First-principles data

Crystal, Symmetry, System, Functional, Remark, Result, observed
Cu7In, Fm-3m, -, DFT (LDA), -, N(E) within ~0.2 eV of EF 0.238 states/eV per atom, -
Sc2LiAgSe4, No. 46, -, DFT-HSE06, -, ΔEf -1.51 eV atom⁻¹, -
Zr2RuSi2, No. 71, -, MS1, doubtful: it includes the strain energy of another functional's geometry, ΔEf -0.86 eV atom⁻¹, -
La2OsRhSi4, No. 38, -, PET-OMAD-S (machine-learned potential), -, ΔEf -0.85 eV atom⁻¹, -
La4RhCu3, Pmm2, -, BEEF-vdW, -, N(E) within ~0.2 eV of EF 1.012 states/eV per atom, -
Ta5Ag3, C2/m, +1.6% biaxial strain in the (010) plane, DFT-r2SCAN, -, N(E) within ~0.2 eV of EF 0.808 states/eV per atom; E_strain 7.429 meV/atom; mean in-plane stress σ∥ (positive = tensile) 4.000 GPa, -
ordered TaSe0.75S1.25, No. 160, -, rVV10, -, N(E) within ~0.4 eV of EF 0.493 states/eV per atom; arithmetic mean of the Voigt and Reuss shear moduli 21.74 GPa; aggregate Young's modulus Y (VRH) 56.03 GPa; energy difference ΔE with respect to the Cm arrangement having 58% dissimilar-atom pairs 1.848 meV/atom; isotropic Poisson ratio (VRH) 0.288, -
rock-salt YN, No. 225, -0.75% strain applied along the [001] axis, GW (G0W0@HSE06), -, theoretical lowest direct band-gap energy E_dir 1.597 eV, "unstrained YN (Fm-3m): smallest direct gap = 1.45 eV (powder, optical absorption edge)"
TaMoIr2Co4, No. 65, -1.5% strain applied along the [001] axis, DFT-PBEsol, -, volume per atom 12.4 Å^3/atom, -
Mo4RhPt, No. 216, -, TM, -, ΔEf 0.22 eV atom⁻¹, -
CaSnO2, Pmmn, -, mBEEF, doubtful: it includes the strain energy of another functional's geometry, ΔEf -2.19 eV atom⁻¹, -
POI3, Pmn21, +1% uniaxial strain along [001], PBEsol+D3, doubtful: it relaxed to a cell whose proportions differ from the given one's by over 8%, theoretical lowest direct band-gap energy E_dir 1.578 eV, -